DFT results

- GeHf$_{3}$O$_{8}$ (C2, #5): GGA-PBE theoretical lowest direct bandgap 4.495 eV
- Ge$_{2}$SSe$_{3}$ (C2, #5): GGA-PBEsol theoretical lowest direct bandgap 1.643 eV
- Sr$_{2}$BiTaO$_{6}$ (Pmm2, #25): WC theoretical lowest direct bandgap 2.045 eV
- CdPb$_{5}$O$_{6}$, 2D sheet, uniaxially strained in-plane by +1%, normal to a shortest lattice vector, remaining dimensions unchanged: HSE06@PBE theoretical lowest direct bandgap 3.274 eV
- cubic SrTiO3 (Pm-3m), -1.2% uniaxial strain along [111]: GGA-PBEsol theoretical lowest direct bandgap 2.087 eV [experiment: unstrained SrTiO3 (cubic perovskite, Pm-3m): smallest direct gap = 3.77 eV (single crystal, 300 K, spectroscopic ellipsometry)]
- Ge7C5 (R3): GGA-PBEsol theoretical lowest direct bandgap 0.662 eV
- Tl$_{3}$Al$_{3}$P$_{3}$SbAs$_{2}$ (P31m, #157), at p = 4 GPa: B3LYP theoretical lowest direct bandgap 1.333 eV
- SrSc$_{2}$HfO$_{6}$ (R32, #155): DFT-LDA theoretical lowest direct bandgap 2.846 eV
- InGaN$_{2}$ (P3m1, #156), lattice parameters set to InAlN$_{2}$ values: GGA-PBE theoretical lowest direct bandgap 0.522 eV [experiment: In0.5Ga0.5N (alloy, wurtzite, P63mc): band gap = 1.75 eV (film, 295 K, optical absorption)]
- GeSe, 2D sheet, strained +1.5% along both in-plane axes: RPBE theoretical lowest direct bandgap 1.045 eV
- beta-SiC, (001) biaxial strain, ε = +4.5%: GW (G₀W₀@PBE) theoretical lowest direct bandgap 5.378 eV [experiment: unstrained SiC (3C, F-43m): smallest direct gap = 6.0 eV (298 K)]
- Ce2HfO6 (P-3m1): BLYP+U theoretical lowest direct bandgap 1.828 eV